First-principles data

Q: What does r²SCAN+rVV10 give for orthorhombic K2NaTeSe2Cl in Amm2?
A: The formation energy is -1.26 eV atom⁻¹.

Q: What does HSE06 give for monoclinic Cs2CdSnTe4 in C2/c?
A: The calculated min. direct gap is 1.35 eV and the bandgap calculated with spin–orbit coupling (SOC) is 1.22 eV.

Q: What does Boltzmann equation in PET-MAD, on a structure that the potential relaxed and DFT didn't give for hexagonal CrRe2Au2HgB6P12 in P-62m (temperature: 300)?
A: The coherence (tunnelling) conductivity normalised to total κL at room temperature (BTE, MLIP force constants) is 1.68 %, the relative contribution of four-phonon processes to the scattering of heat-carrying modes at room temperature, from the Boltzmann transport equation with a machine-learned potential is 7.9 %, the phonon mean free path at 50% cumulative lattice thermal conductivity at room temperature (BTE, machine-learning potential) is 81.3 nm, the aa component of the lattice thermal conductivity tensor at room temperature (phonon Boltzmann equation, ML interatomic potential) is 22.62 W/(m K), the κL along b at room temperature (BTE, MLIP) is 22.62 W/(m K) and the lattice thermal conductivity κL in the c direction at room temperature from the phonon BTE with a machine learning interatomic potential is 20.90 W/(m K).

Task: estimate the HSE06 result for monoclinic ordered In0.25Ga0.75N in Cm.
Answer: calculated min. direct gap 2.21 eV, bandgap calculated with spin–orbit coupling (SOC) 2.21 eV, D_calc 6.39 g/cm³ and energy relative to the most stable decomposition products 72 meV per atom
Experiment gives In0.25Ga0.75N (alloy, P63mc) a band gap of 2.55 eV (film, 105 nm, 295 K, optical transmission).